Calculated properties

| Formula | Space group | Case | Functional | Remark | Result | lab value |
|---|---|---|---|---|---|---|
| MgHfH4 | R-3m | spin-orbit: if heavy | the Boltzmann equation for a metal (r2SCAN, scaled by Ziman's formula, with PBEsol's spin-orbit correction) | - | Ziman resistivity ρe-ph at T = 77 K (r²SCAN plus SOC correction, if any) 2.64 μΩ-cm | - |
| Nb₂GaScO₈ | P2 | - | Meep, on r2SCAN with the gap of HSE06 | - | wire-grid polarisation extinction ratio for 193 nm light 37.2 dB; transmittance of the wire-grid polariser at a wavelength of 193 nm 20 % | - |
| Ge₁₀Se₃ | Im3̄ | - | r2SCAN+rVV10 | - | total magnetic moment per atom 0.0 μB/atom | - |
| Bi₄Po₃ | R3̄m | - | optB86b-vdW | - | density 9.60 g/cm³; formation energy ΔEcp relative to the most competing phases -9 meV/atom; electronic density of states at the Fermi level N(EF) 0.03 per eV per atom | - |
| (101)-oriented In₂PN surface | I4̄2d | - | r2SCAN | - | surface formation energy 1.1 J/m2 | - |
| Zr2TiO3 | P-62m | - | r2SCAN+U | - | formation energy ΔEcp relative to the most competing phases 72 meV/atom | - |
| W₄MgO₁₂ | P1 | - | Meep, on r2SCAN+U with the gap of HSE06 | - | wire-grid polarisation extinction ratio for 193 nm light 14.2 dB; transmittance of the wire-grid polariser at a wavelength of 193 nm 25 % | - |
| LiRh2As | Fm-3m | - | r2SCAN | - | bulk elastic modulus 183 GPa | - |
| CdTl₂SiTe₄ | I4̄2m | temperature: 300 | Boltzmann equation in the hybrid HSE06 | - | mean ratio of phonon linewidth to phonon frequency at 300 K from the Boltzmann equation with HSE06 force constants 19.75 % | - |
| sulvanite-type TaCu₃Te₄ | - | - | r2SCAN | - | calculated smallest valence-to-conduction band separation at the same k-point 1.78 eV | - |
| NbTaK₂O₆ | R3m | - | HSE06 | - | calculated energy band gap 3.6 eV | KTa0.5Nb0.5O3 (alloy): band gap = 3.6 eV |
| Al₃AsS₃ | Cm | - | r2SCAN | - | bulk elastic modulus 46 GPa | - |
| Sn₆ZnMg₅Sb₁₂ | I4̄ | wavelength: 850, thickness: 1000, diameter: 20, bias: 1, gap: HSE06, bands: hse06 | AMSET (on HSE06's bands) | - | μe in the photodiode 5709.7 cm² V⁻¹ s⁻¹; μp in the photodiode 431.1 cm² V⁻¹ s⁻¹ | - |
| Ruddlesden-Popper Mn₂Sr₃O₇ | - | - | r2SCAN | - | min. optical phonon freq. (Γ point) 104 cm-1 | - |
| CaSn(BO3)2 | R-3 | - | HSE06 | - | calculated energy band gap 5.9 eV | - |
| MnCo4 | I4/mmm | - | r2SCAN | - | bulk elastic modulus 179 GPa | - |
| Ge4S5 | C2/m | start: r²SCAN | G₀W₀@r2SCAN | - | G0W0 electron lifetime at 2 eV 13.9 fs; single-shot GW inelastic MFP of excited electrons at 2 eV 7.4 nm; τh at 2 eV (G₀W₀) 6.2 fs; G0W0 hole inelastic mean free path at 2 eV 2.5 nm; single-shot GW inelastic MFP of excited electrons at 5 eV 1.2 nm | - |
| Ga₂AgAsS₂ | Cmc2₁ | - | ensemble Monte Carlo (on r2SCAN's valleys corrected by HSE06) | - | drop in electron drift velocity from its peak to its value at twice the peak field 27 %; electron vd,max 1.89 10⁷ cm/s; field E at which electron vd reaches 90% of v_max 19 kV/cm; electron mobility parallel to the electric field (Monte Carlo) 1300 cm² V⁻¹ s⁻¹; electric field at peak electron drift velocity 26 kV/cm; mean electron energy ⟨E⟩ (F = 100 kV/cm) 0.714 eV | - |
| MgAs2O6 | P-31m | - | r2SCAN | - | bulk elastic modulus 152 GPa | - |
| Zr₄MgN₆ | C2/m | - | HSE06, of the electrons alone, at long wavelengths | - | birefringence 0.275; real part of the refractive index 2.812 | - |
| L12 Sn₃La | - | - | r2SCAN | - | shear modulus 28 GPa; elastic modulus 73 GPa | Young's modulus = 64 GPa (nanoindentation) |
| TaZrN₃ | R3̄ | - | r2SCAN | - | shear modulus 100 GPa; elastic modulus 265 GPa | - |
| TbLa₃PbSi₃O₁₃ | P6₃ | - | HSE06 | 4f levels left out | calculated energy band gap 5.9 eV | - |
| Al₇ScN₈ | Cm | - | HSE06 | - | total magnetic moment per atom 0.0 μB/atom | - |